With DFT (r2SCAN), we obtain for the (110) surface of Au4Ag (space group C2/m) (6.9 Å film) a surface formation energy of 1.1 J m⁻². Calculations on Ta2AuAl (space group Immm) with hybrid DFT (HSE06) yield an electronic DOS in a window of about ±0.4 eV centered on the Fermi energy of 0.434 states/eV per atom. Calculations on RuCo$_{4}$Rh$_{4}$ (space group Cm, No. 8) with DFT-PBEsol yield an E$_{form}$ of 0.1 eV atom⁻¹. Calculations on a Rh dopant on a Ni site in β-NiMn (1 in 16) with r2SCAN+rVV10 (remark: doubtful: it includes the strain energy of another functional's geometry) yield an energy of substitution of -0.4 eV. Calculations on a sheet of Hf$_{2}$S$_{3}$Se (space group P$\bar{3}$m1, No. 164) (2 layers) with optB86b-vdW yield an ionization potential (IP) of 6.2 eV. With r2SCAN+rVV10, we obtain for the neutral N interstitial in TaC (space group I4/mmm, No. 139) (under -1.6% of biaxial strain in the (001) plane, 32-atom cell) an electronic DOS in a window of about ±0.4 eV centered on the Fermi energy of 0.262 states/eV per atom. With MS0, we obtain for Ba$_{2}$SiGeTe$_{6}$ (space group P1, No. 1) a conduction-band effective mass of 0.61 mₑ. With DFT-PBEsol, we obtain for Mg$_{2}$Cd$_{2}$S$_{3}$Se (space group Cmmm, No. 65) an electronic DOS in a window of about ±0.4 eV centered on the Fermi energy of 0.117 states/eV per atom. Calculations on Sc$_{4}$CoSb (space group C2/c, No. 15) with DFT-PBEsol yield a lowest optical phonon frequency at Γ (imaginary shown as negative) of 69.33 cm-1. Calculations on CaCoNiSi2 (space group I-4m2) with DFT (r2SCAN) yield an electronic DOS in a window of about ±0.2 eV centered on the Fermi energy of 0.689 states/eV per atom. Calculations on AgCu2I2Br2 (space group Cmm2) with GFN1-xTB (tight binding) yield an electronic DOS in a window of about ±0.4 eV centered on the Fermi energy of 1.925 states/eV per atom. Calculations on orthorhombic GeS with PBE0@PBE (remark: doubtful: the k-mesh, or the interpolation on it, may be too coarse) yield a computed min. direct gap of 2.411 eV. When GeS (Pnma) is measured, the smallest direct gap is 1.7 eV (single crystal, 20 K, photoreflectance). Calculations on GeSe (space group Cm, No. 8) with DFT-PBEsol yield a computed largest energy gap near the Fermi level of 0.288 eV and a computed highest occupied to lowest unoccupied eigenvalue gap of 0.288 eV. In experiments on GeSe (orthorhombic distorted rocksalt, Pnma), the band gap is 1.1 eV. Calculations on the CaYAgS$_{3}$(100) surface (space group P2$_{1}$/m, No. 11) (21.9 Å film) with DFT-PBEsol yield a surface formation energy of 0.9 J m⁻². With DFT-PBEsol, we obtain for the TaIrO$_{4}$(001) surface (space group C2/m, No. 12) (12.7 Å film) an E$_{vac}$ − E$_{CBM}$ of 4.1 eV. With hybrid DFT (HSE06), we obtain for Li substituting for Pd (next to 6 Ge, 2 Ni and 2 Pt) in PtPd2Ni5Ge8 (space group Pm) (1 in 4) an energy of substitution of 0.9 eV. Calculations on Ca$_{2}$Ag$_{3}$Ga$_{4}$Al (space group P$\bar{4}$m2, No. 115) with vdW-DF-C09 yield an electronic DOS in a window of about ±0.4 eV centered on the Fermi energy of 0.423 states/eV per atom. With DFT-PBEsol, we obtain for the ScHfN$_{2}$(110) surface (space group P4/mmm, No. 123) (4.5 Å film) an electronic DOS in a window of about ±0.2 eV centered on the Fermi energy of 0.355 states/eV per atom. Calculations on the (101) surface of HgS (space group P42/mnm) (14.4 Å film) with r2SCAN+D3(BJ) yield an E$_{vac}$ − E$_{CBM}$ of 4.0 eV. Calculations on a Be dopant on a Pd site in TaPd (space group P4/nmm, No. 129) (1 in 16) with SG4 yield an electronic DOS in a window of about ±0.4 eV centered on the Fermi energy of 0.624 states/eV per atom. With hybrid DFT (HSE06), we obtain for the CaPt$_{2}$Ga$_{2}$(100) surface (space group I4/mmm, No. 139) (4.1 Å film) (remark: doubtful) an electronic DOS in a window of about ±0.2 eV centered on the Fermi energy of 0.469 states/eV per atom. With r2SCAN+D3(BJ)-ATM, we obtain for the Ag$_{2}$Cu$_{2}$In(10$\bar{1}$1) surface (space group R$\bar{3}$m, No. 166) (5.0 Å film) (remark: doubtful: it includes the strain energy of another functional's geometry) a surface formation energy of 0.9 J m⁻². Calculations on the Pd$_{7}$Cu$_{4}$In(001) surface (space group P$\bar{1}$, No. 2) (13.2 Å film) with WC yield an electronic DOS in a window of about ±0.2 eV centered on the Fermi energy of 0.458 states/eV per atom. With hybrid DFT (HSE06), we obtain for RaBe$_{2}$P$_{2}$ (space group I4/mmm, No. 139) a computed min. direct gap of 1.138 eV and a directionally averaged hole effective mass (harmonic mean) of 0.263 mₑ.